Crystal; Symmetry; System; Functional; Result; lab value
Cd3Zn3As4; P-42m; -; DFT (r2SCAN); "unit cell dimension a 6.126 angstrom; c-axis lattice parameter 6.120 angstrom; D_calc 6.022 g/cm³; mean nearest-neighbour (NN) spacing 2.606 angstrom"; -
Dy9Nb4Ni; P63/mmc; -; DFT (PBE); "unit cell dimension a 9.511 angstrom; c-axis lattice parameter 9.196 angstrom"; -
Ta₂AsP; P6̄m2; +3% uniaxial strain parallel to [112̄0]; DFT (PBEsol); "unit cell dimension a 3.331 angstrom; c-axis lattice parameter 6.721 angstrom; D_calc 11.81 g/cm³; mean nearest-neighbour (NN) spacing 2.537 angstrom; minimum distance from As to its nearest neighbors 2.603 angstrom; distance from As to its farthest first-shell neighbor 2.617 angstrom"; -
BaCdSb2; I4/mmm; -3% biaxial strain in the (001) plane; DFT (PBEsol); "unit cell dimension a 4.390 angstrom; c-axis lattice parameter 24.66 angstrom; D_calc 6.894 g/cm³; mean nearest-neighbour (NN) spacing 3.090 angstrom; minimum distance from Ba to its nearest neighbors 3.461 angstrom; distance from Ba to its farthest first-shell neighbor 4.067 angstrom"; unstrained BaCdSb2 (SrZnBi2 type, I4/mmm): a = 4.558, c = 24.16 Å (single crystal, X-ray diffraction), density = 6.56 g/cm³ (single crystal, X-ray density, X-ray diffraction)
Ga3AsSb2; Imm2; -; DFT (PBE); "unit cell dimension a 4.288 angstrom; lattice parameter b 12.85 angstrom; c-axis lattice parameter 6.053 angstrom; D_calc 5.253 g/cm³; mean nearest-neighbour (NN) spacing 2.561 angstrom"; -
Ca2MnSn2O7; P-421m; -; PBE+U; "unit cell dimension a 8.691 angstrom; c-axis lattice parameter 5.553 angstrom"; -
SnSiO₄; P2₁; -1.5% biaxial strain parallel to (010); DFT (PBEsol); "unit cell dimension a 5.250 angstrom; lattice parameter b 4.253 angstrom; c-axis lattice parameter 7.690 angstrom; D_calc 4.077 g/cm³; mean nearest-neighbour (NN) spacing 1.743 angstrom; minimum distance from Si to its nearest neighbors 1.623 angstrom"; -
τ-V₂Co₂₁B₆; -; -; DFT (PBE); unit cell dimension a 10.40 angstrom; a = 10.486 Å (Cr23C6 type (tau))
Ge₂SeTe; Pmn2₁; -; r2SCAN+rVV10; "unit cell dimension a 3.976 angstrom; D_calc 5.583 g/cm³; mean nearest-neighbour (NN) spacing 2.638 angstrom; minimum distance from Se to its nearest neighbors 2.541 angstrom; distance from Se to its farthest first-shell neighbor 2.605 angstrom"; -
IrSbS; Pca2₁; -; DFT (PBEsol); "unit cell dimension a 6.034 angstrom; lattice parameter b 6.022 angstrom; c-axis lattice parameter 6.032 angstrom; D_calc 10.48 g/cm³; mean nearest-neighbour (NN) spacing 2.441 angstrom"; "a = 6.025, b = 6.025, c = 6.025 Å (diffraction, on the paper's own axes); IrSbS (tolovkite, P213): density = 10.5 g/cm³ (calculated from X-ray cell)"
WMoSe₂Te₂; P6̄m2; +1.2% biaxial strain parallel to (0001); rev-vdW-DF2; "unit cell dimension a 3.459 angstrom; c-axis lattice parameter 13.47 angstrom; D_calc 8.245 g/cm³; mean nearest-neighbour (NN) spacing 2.650 angstrom; minimum distance from W to its nearest neighbors 2.725 angstrom; distance from W to its farthest first-shell neighbor 2.725 angstrom"; -
Fe₆Al₂C; P4/mmm; -; DFT (PBEsol); "unit cell dimension a 3.758 angstrom; c-axis lattice parameter 6.864 angstrom; D_calc 6.869 g/cm³; mean nearest-neighbour (NN) spacing 2.152 angstrom"; -
HfSnS2Se2; P2/m; +3% biaxial strain in the (100) plane; PBE+D3(BJ); "unit cell dimension a 5.776 angstrom; lattice parameter b 3.811 angstrom; c-axis lattice parameter 6.660 angstrom; D_calc 5.883 g/cm³; mean nearest-neighbour (NN) spacing 2.622 angstrom; minimum distance from Sn to its nearest neighbors 2.627 angstrom"; -
Cd3Hg2S3Se2; R3m; -1% biaxial strain in the (0001) plane; DFT (PBE); "unit cell dimension a 4.242 angstrom; c-axis lattice parameter 52.93 angstrom; D_calc 5.994 g/cm³; mean nearest-neighbour (NN) spacing 2.591 angstrom; minimum distance from S to its nearest neighbors 2.560 angstrom; distance from S to its farthest first-shell neighbor 2.597 angstrom"; -
TiCu; Amm2; -2% uniaxial strain parallel to [100]; DFT (r2SCAN); "unit cell dimension a 4.335 angstrom; lattice parameter b 2.773 angstrom; c-axis lattice parameter 14.20 angstrom; D_calc 6.503 g/cm³; mean nearest-neighbour (NN) spacing 2.610 angstrom; minimum distance from Cu to its nearest neighbors 2.521 angstrom"; unstrained TiCu (amorphous): density = 6.25 g/cm³
MnFe₂Pt₄Ni₅; Pmm2; +3% uniaxial strain parallel to [100]; DFT (PBEsol); "unit cell dimension a 3.773 angstrom; lattice parameter b 3.646 angstrom; c-axis lattice parameter 10.94 angstrom; D_calc 13.69 g/cm³; mean nearest-neighbour (NN) spacing 2.528 angstrom; minimum distance from Ni to its nearest neighbors 2.414 angstrom"; -
body-centered cubic vanadium; -; under 5 GPa pressure; DFT (PBE); "unit cell dimension a 2.970 angstrom; D_calc 6.455 g/cm³; mean nearest-neighbour (NN) spacing 2.573 angstrom; minimum distance from V to its nearest neighbors 2.573 angstrom; distance from V to its farthest first-shell neighbor 2.573 angstrom; ΔV/V -2.576 %"; V (Im-3m) at ambient pressure: a = 3.039 Å (293 K), density = 6 g/cm³ (298 K)
CdHgSeTe; P3m1; -; DFT (PBEsol); "unit cell dimension a 4.461 angstrom; c-axis lattice parameter 7.300 angstrom; D_calc 6.856 g/cm³; mean nearest-neighbour (NN) spacing 2.698 angstrom; minimum distance from Hg to its nearest neighbors 2.664 angstrom; distance from Hg to its farthest first-shell neighbor 2.781 angstrom"; -
Cd₃HgSTe₃; Pm; +0.5% biaxial strain parallel to (100); DFT (PBEsol); "unit cell dimension a 7.291 angstrom; lattice parameter b 4.488 angstrom; c-axis lattice parameter 7.768 angstrom; D_calc 6.223 g/cm³; mean nearest-neighbour (NN) spacing 2.668 angstrom; minimum distance from S to its nearest neighbors 2.523 angstrom"; -
AgInAsCl; I2₁2₁2₁; +1% biaxial strain parallel to (001); DFT (PBE); "unit cell dimension a 6.337 angstrom; lattice parameter b 6.779 angstrom; c-axis lattice parameter 11.20 angstrom; D_calc 4.596 g/cm³; mean nearest-neighbour (NN) spacing 2.596 angstrom; minimum distance from Ag to its nearest neighbors 2.542 angstrom"; -
TiMoSTe₃; P3m1; -; rev-vdW-DF2; "unit cell dimension a 3.532 angstrom; c-axis lattice parameter 13.48 angstrom; D_calc 6.372 g/cm³; mean nearest-neighbour (NN) spacing 2.641 angstrom"; -
rhombohedral aluminum carbide; R3̄m; -1.5% biaxial strain parallel to (0001); DFT (PBEsol); "unit cell dimension a 3.289 angstrom; c-axis lattice parameter 25.10 angstrom; D_calc 3.051 g/cm³; mean nearest-neighbour (NN) spacing 1.955 angstrom; minimum distance from C to its nearest neighbors 1.920 angstrom; distance from C to its farthest first-shell neighbor 2.184 angstrom"; "unstrained Al4C3 (D71, R-3m): a = 3.33, c = 24.94 Å; unstrained Al4C3 (hexagonal, R-3m): density = 2.99 g/cm³"
Ag₃Fe₃MnO₈; R3̄m; -; PBE+U; "unit cell dimension a 6.031 angstrom; c-axis lattice parameter 17.75 angstrom"; -
alpha-stannous pyrophosphate; -; -0.5% biaxial strain parallel to (001); DFT (PBEsol); "unit cell dimension a 5.178 angstrom; lattice parameter b 9.660 angstrom; c-axis lattice parameter 7.259 angstrom; D_calc 4.139 g/cm³; mean nearest-neighbour (NN) spacing 1.639 angstrom; minimum distance from O to its nearest neighbors 1.520 angstrom"; unstrained Sn2P2O7 (phase not stated): density = 4.009 g/cm³ (amorphous powder)
Mg₄Se₃Te; P3m1; +0.8% uniaxial strain parallel to [11̄00]; DFT (PBEsol); "unit cell dimension a 4.326 angstrom; c-axis lattice parameter 13.84 angstrom; D_calc 3.438 g/cm³; mean nearest-neighbour (NN) spacing 2.596 angstrom; minimum distance from Mg to its nearest neighbors 2.574 angstrom; distance from Mg to its farthest first-shell neighbor 2.797 angstrom"; -
SnGeTe2; Pmn21; +0.8% biaxial strain in the (010) plane; rVV10; "unit cell dimension a 4.432 angstrom; lattice parameter b 12.20 angstrom; c-axis lattice parameter 4.791 angstrom; D_calc 5.726 g/cm³; mean nearest-neighbour (NN) spacing 2.911 angstrom; minimum distance from Te to its nearest neighbors 2.807 angstrom"; -
WMoSe4; -; sheet, +1.2% uniaxial strain in its plane, at right angles to a shortest lattice vector; DFT (PBEsol); "unit cell dimension a 3.262 angstrom; lattice parameter b 5.731 angstrom; mean nearest-neighbour (NN) spacing 2.520 angstrom; thickness d from the bottommost to the topmost atom 3.326 angstrom; minimum distance from W to its nearest neighbors 2.522 angstrom; distance from W to its farthest first-shell neighbor 2.526 angstrom"; -
LuMn4Cu3O12; Im-3; -; PBE+U; unit cell dimension a 7.388 angstrom; a = 7.241 Å (295 K, neutron or synchrotron X-ray diffraction)
Pd₂TeSe₃; P2₁; +1.6% biaxial strain parallel to (010); DFT (PBEsol); "unit cell dimension a 6.357 angstrom; lattice parameter b 6.147 angstrom; c-axis lattice parameter 6.368 angstrom; D_calc 7.707 g/cm³; mean nearest-neighbour (NN) spacing 2.546 angstrom; minimum distance from Se to its nearest neighbors 2.484 angstrom"; -
HfZr₃O₈; Pmm2; -; DFT (PBE); "unit cell dimension a 3.615 angstrom; lattice parameter b 7.227 angstrom; c-axis lattice parameter 5.267 angstrom; D_calc 7.001 g/cm³; mean nearest-neighbour (NN) spacing 2.074 angstrom"; -
WC₃O₈; C2; under 8 GPa pressure; DFT (PBEsol); "unit cell dimension a 5.406 angstrom; lattice parameter b 5.899 angstrom; c-axis lattice parameter 6.575 angstrom; D_calc 5.513 g/cm³; mean nearest-neighbour (NN) spacing 1.429 angstrom; minimum distance from W to its nearest neighbors 1.949 angstrom"; -
V2InSbO6; P1; -; PBE+U; "unit cell dimension a 5.431 angstrom; lattice parameter b 5.435 angstrom; c-axis lattice parameter 5.733 angstrom"; -